First-principles data

formula  symmetry  system  measured  method  remark  result
Ag2La2O5  C2/m  biaxially strained by -3% in the (100) plane  -  DFT (PBEsol)  doubtful  E_strain 18.85 meV per atom
Hf3SSe4Te  P3m1  +1% uniaxial strain along [11-20], other dimensions held  -  HSE06+D3(BJ)  -  calculated band gap 0.00 eV
Ga5NiSc  P4/mmm  -  -  DFT (PBEsol)  -  ρ(300 K) 13.6 μΩ·cm
WTaSe3Te  P3m1  +1.5% [0001]/[1-100] shear strain  -  r2SCAN+rVV10  -  DOS within ~0.2 eV of EF 0.493 states/eV per atom
CoTi4P  I422  -  -  HISS  -  volume 14.2 Å³/atom
ZnSc2Mg2  I4/mmm  -  -  SCAN+rVV10  -  DOS within ~0.4 eV of EF 0.801 states/eV per atom
MoSiGe  P3212  -  -  optB88-vdW  -  formation enthalpy -0.14 eV atom⁻¹
RuNbN2  Pmc21  -  -  DFT-LDA  -  DOS within ~0.2 eV of EF 0.485 states/eV per atom
InSc4N5  I4/m  -  -  HISS+SOC  -  volume 11.4 Å³/atom
TaPd2Al  P4/mmm  -1% biaxial strain in the (001) plane  -  r2SCAN meta-GGA  -  volume 14.9 Å³/atom
β-white phosphorus  -  -  band gap = 1.9 eV (fibrous red phosphorus)  DFT-LDA  -  calculated band gap 2.80 eV
Al4PtAg5La2  Cmmm  -  -  rSCAN  doubtful: it includes the strain energy of another functional's geometry  mixing enthalpy with respect to P6/mmm LaAg3Al2 and P6/mmm LaPt3Al2 9.575 meV per atom
Zn2Mg3Se5  I-4m2  -  -  DFT-LDA  -  average electron effective mass 0.14 m_e
ScNb2Mn3  P4/mmm  at 8 GPa  -  HSE06 hybrid DFT  doubtful: the cells may be in different spin or electronic states, so their differences needn't come from the stated change; without LO-TO splitting  highest-frequency Γ mode without LO–TO splitting 252 cm-1
ZrTi2N3  I4/mmm  -  -  PET-OMAD-S (machine-learned potential)  -  shear modulus (VRH average) 146.0 GPa; E_Hill 366.4 GPa; C11 447.2 GPa; C12 216.9 GPa; C13 102.1 GPa; C33 504.9 GPa
RhAuCuZn  Pmmm  -  -  DFT (PBEsol)  -  lowest q = 0 optical phonon frequency ν_opt (minus sign if imaginary) 108.6 cm-1; e-ph coupling constant 0.237; electronic mean free path at T = 300 K 13.50 nm
Ga2AlB2P5  Imm2  -  -  DFT (PBEsol)  -  bulk modulus 106 GPa
zinc titanium nitride (ZnTiN2)  I-42d  -  -  HLE17  -  average electron effective mass 0.93 m_e
In2Hg2Cu2Te3S3  P1  -  -  r2SCAN meta-GGA  -  mean nearest-neighbour (NN) distance of sulfur for a coordination number of 4 2.525 angstrom
Ca3SrO4  Pm-3m  -  -  PBEsol+D3(BJ)  -  volume 14.0 Å³/atom
half-Heusler IrHfSb  F-43m  -  -  HSE06 hybrid DFT  -  volume 20.5 Å³/atom
CuScSTe  C2/m  -  -  HSE06 hybrid DFT  -  volume 22.3 Å³/atom
BiCu3S4  I-42m  -  -  DFT (PBEsol)  -  volume 19.7 Å³/atom
LiMgPdSn-type AlNiCoMn  -  -  AlNiCoMn (alloy, Pm-3m): saturation moment per atom = 1.225 μB (magnetometry)  r2SCAN+rVV10  -  net magnetization 1.25 μB per atom
Cu2BaO4  I41/a  -  -  HSE06 hybrid DFT  -  calculated band gap 2.23 eV
Cs2CaH2F2  I4/mmm  -  -  BEEF-vdW  -  bulk modulus 20 GPa
Rb4SeTe  R-3m  -  -  HSE06 hybrid DFT  -  C33 21.34 GPa; C44 6.88 GPa; Poisson's ratio (Voigt–Reuss–Hill average) 0.299; vL (polycrystal) 2.611 km s⁻¹; polycrystalline shear wave velocity 1.398 km s⁻¹; θD from elastic constants 128.0 K
GaTlF4  P4/mmm  -  -  r2SCAN meta-GGA  -  formation enthalpy -2.61 eV atom⁻¹
GaLaAlCa  F-43m  -  -  LAK  -  formation enthalpy -0.41 eV atom⁻¹
ZnCd2MgSO3  Pm  under uniaxial strain of +0.8% in the [010] direction  -  HSE12s  -  volume 15.7 Å³/atom
FeCuP  P4/nmm  -  -  r2SCAN meta-GGA  -  lowest q = 0 optical phonon frequency ν_opt (minus sign if imaginary) 66.89 cm-1
In2SeBr4  I4/mmm  -  -  PET-OMat-S (machine-learned potential)  -  formation enthalpy -0.56 eV atom⁻¹